[r²SCAN+D3(BJ)] hexagonal Al2SeTe (space group No. 186), P at the Se position, 1-in-8 replacement: a-axis length = 3.924 Å, length of lattice vector c = 16.56 Å, mean dopant–neighbour distance over the 3 closest atoms = 2.355 Å, change in average atomic volume = -1.776 %
[DFT (PBEsol)] rhombohedral HfSe8Sn3 (space group No. 166), N at the Se position (next to 3 Sn), 1-in-16 replacement: a-axis length = 7.426 Å, length of lattice vector c = 18.84 Å, mean dopant–neighbour distance over the 3 closest atoms = 2.137 Å, change in average atomic volume = -4.126 %
[DFT (PBEsol)] cubic CuPt2Zn (space group No. 225): a-axis length = 6.004 Å, crystallographic density D_x = 15.93 g/cm^3, average nearest-neighbour interatomic distance = 2.600 Å, shortest nearest-neighbor distance = 2.600 Å
[PBE+D3(BJ)] rhombohedral Ga2SeTe (space group No. 160), Cl at the Se position, (0001) biaxial strain ε_∥ = -1% (ordered-cell indexing), 14.3% Cl: a-axis length = 3.899 Å, length of lattice vector c = 24.44 Å, mean dopant–neighbour distance over the 3 closest atoms = 2.602 Å, change in average atomic volume = -0.172 %
[DFT (PBEsol)] SrSi6N8 (space group Imm2): a-axis length = 7.888 Å, b-axis lattice constant = 9.301 Å, length of lattice vector c = 4.813 Å [lab value: a = 7.855, b = 9.26, c = 4.801 Å (single crystal, single-crystal X-ray diffraction, on the paper's own axes)]
[DFT (PBEsol)] monoclinic O6Si2Sn (space group No. 5): a-axis length = 9.198 Å, b-axis lattice constant = 4.871 Å, length of lattice vector c = 5.687 Å
[DFT (PBEsol)] In3PAs2 (space group Imm2): a-axis length = 4.258 Å, b-axis lattice constant = 12.78 Å, length of lattice vector c = 6.015 Å, crystallographic density D_x = 5.331 g/cm^3, average nearest-neighbour interatomic distance = 2.579 Å, shortest nearest-neighbor distance = 2.550 Å
[DFT (PBE)] orthorhombic AlB4Zr (space group No. 47), C at the B position (site 1 of 2), 1-in-16 replacement: a-axis length = 3.076 Å, b-axis lattice constant = 3.486 Å, length of lattice vector c = 5.269 Å, mean dopant–neighbour distance over the 3 closest atoms = 1.704 Å, change in average atomic volume = -0.336 %
[DFT (r2SCAN)] GeSi5N8 (space group Pm), O substituting for N (site 6 of 8), 1 in 24: a-axis length = 7.661 Å, b-axis lattice constant = 2.959 Å, length of lattice vector c = 7.674 Å, mean dopant–neighbour distance over the 3 closest atoms = 1.817 Å, change in average atomic volume = 0.723 %
[DFT (PBEsol)] orthorhombic Cu2MnS4Sn (space group No. 42): a-axis length = 7.674 Å, b-axis lattice constant = 7.677 Å, length of lattice vector c = 10.70 Å, crystallographic density D_x = 4.520 g/cm^3, average nearest-neighbour interatomic distance = 2.311 Å, average distance between Sn and its 4 nearest neighbours = 2.454 Å [lab value: Cu2MnS4Sn (tetragonal, I-42m): density 4.343 g/cm³ (X-ray density)]
[DFT (PBE)] orthorhombic Ge4Si3Sn (space group No. 38), C at the Ge position (next to 2 Si and 2 Sn), 1-in-16 replacement: a-axis length = 4.014 Å, b-axis lattice constant = 8.049 Å, length of lattice vector c = 11.34 Å, mean dopant–neighbour distance over the 4 closest atoms = 2.107 Å, change in average atomic volume = -4.140 %
[PBE+D3(BJ)] monoclinic Se4SnZr (space group No. 10), In at the Sn position, 1-in-4 replacement: a-axis length = 5.926 Å, b-axis lattice constant = 3.791 Å, length of lattice vector c = 6.697 Å, mean dopant–neighbour distance over the 6 closest atoms = 2.781 Å, change in average atomic volume = -0.464 %